Q: What does HSE06+D3 give for Rb2SnTeSe2 in #12?
A: The formation energy is -1.0 eV per atom.

Q: What does DFT (r2SCAN) give for KCu3ZnAs2 in #10?
A: The formation energy is -0.2 eV per atom.

Task: estimate the HSE06+D3 result for TlInS2-III in #194.
Answer: formation energy -0.7 eV per atom

Q: What does DFT (r2SCAN) give for Mo2PtP in #12?
A: The formation energy is -0.3 eV per atom.

Q: What does r2SCAN+rVV10 give for Sc6S5 in #12?
A: The formation energy is -2.0 eV per atom.

Task: estimate the DFT (r2SCAN) result for BaHgSe2 in Pmc21.
Answer: formation energy -1.4 eV per atom

Q: What does HSE06+D3 give for Sb3PTe6 in #11?
A: The formation energy is 0.0 eV per atom.

Q: What does DFT (r2SCAN) give for Ti3IrN in Cmcm?
A: The formation energy is -1.3 eV per atom.

Q: What does PBE0 give for Sr3YMg8(PO4)8 in #143?
A: The formation energy is -2.8 eV per atom.

Task: estimate the DFT (r2SCAN) result for ZrCu8Cd3 in R3m.
Answer: formation energy -0.1 eV per atom

Q: What does r2SCAN+rVV10 give for Fe7Al in #139?
A: The formation energy is -0.1 eV per atom.

Q: What does hybrid DFT (HSE06) give for ordered Ge0.25Si0.75O2 in #154?
A: The formation energy is -2.6 eV per atom.

Task: estimate the DFT (r2SCAN) result for TaPd9Sn2 in #123.
Answer: formation energy -0.5 eV per atom

Task: estimate the r2SCANh result for geversite (PtSb2).
Answer: formation energy -0.6 eV per atom
When it is measured, the formation enthalpy is -161 kJ/mol (at 298 K, by direct synthesis calorimetry).

Q: What does DFT (r2SCAN) give for Sc2TiCo5B2 in #127?
A: The formation energy is -0.5 eV per atom.

Q: What does hybrid DFT (HSE06) give for NaV4O8 in Cm?
A: The formation energy is -2.6 eV per atom.

Task: estimate the DFT (r2SCAN) result for Nb4AlSb2 in #140.
Answer: formation energy -0.4 eV per atom

Task: estimate the DFT (r2SCAN) result for Y4CoCu3 in #6.
Answer: formation energy -0.2 eV per atom

Task: estimate the DFT (r2SCAN) result for InAlBiAs in I212121.
Answer: formation energy -0.2 eV per atom

Task: estimate the DFT (r2SCAN) result for KTiTaO5 in #62.
Answer: formation energy -3.0 eV per atom

Q: What does r2SCANh give for In31TiN32 in Pm-3m?
A: The formation energy is 0.0 eV per atom.

Q: What does r2SCAN+U give for SmCrGeO5 in Pbam?
A: The formation energy is -2.8 eV per atom.

Q: What does vdW-DF-cx give for GeS2 in P63mc?
A: The formation energy is -0.3 eV per atom.
In the lab, GeS2 (P21/c) shows a formation enthalpy of -125 kJ/mol (at 298 K, by fluorine bomb calorimetry).

Q: What does r2SCAN+rVV10 give for MgNi2Bi4 in #63?
A: The formation energy is -0.1 eV per atom.